Computed values

With r2SCAN, we obtain for CaTa2O6 [Pbcn] a volume of 12.6 Å³/atom. In experiments on CaTa2O6 (Pnma), the volume is 12.41 Å³/atom (diffraction).

With r²SCAN+U, we obtain for Rb8MnW3O16 [Pm] a weight fraction released as O2 in the first step of 0.7 %.

Calculations on VW [Fd-3m] with PBEsol yield a ρ_calc of 13.61 g/cc, an E_hull (compound itself excluded from the hull) of 1 meV per atom and a total density of states (TDOS) at EF of 0.90 per eV per atom.

Calculations on K2TiSb2S6 [P-3] with r²SCAN+rVV10 yield an E_f of -1.02 eV/atom.

Calculations on Ni6SiTe2 [I4mm] with r²SCAN+rVV10 yield a shear modulus μ of 50 GPa and a tensile modulus of 134 GPa.

Calculations on Cs3Cu3Sb2O8 (11-20) [R-3m] with r2SCAN yield a surface energy of 0.34 J m-2.

With r2SCAN, we obtain for the (001) surface of YPt2Cu7Au3 [Imm2] a surface energy of 1.38 J m-2.

With r2SCAN, we obtain for BaMgH3Cl [Pnma] an E_f of -1.02 eV/atom.

Calculations on Au3Zn2Al [P-3m1] with r2SCAN yield an E_f of -0.26 eV/atom.

With r2SCAN, we obtain for Ca3TeO6 [P-31c] a ρ_calc of 3.98 g/cc, an E_hull (compound itself excluded from the hull) of 26 meV per atom and a cohesive energy of 5.15 eV/atom.

With DD-r²SCANH, we obtain for CaBe5N4 [I-4] a theoretical band gap Eg of 4.71 eV.

With r2SCAN, we obtain for Zn2Ti5O12 [C2/m] a compression modulus of 191 GPa.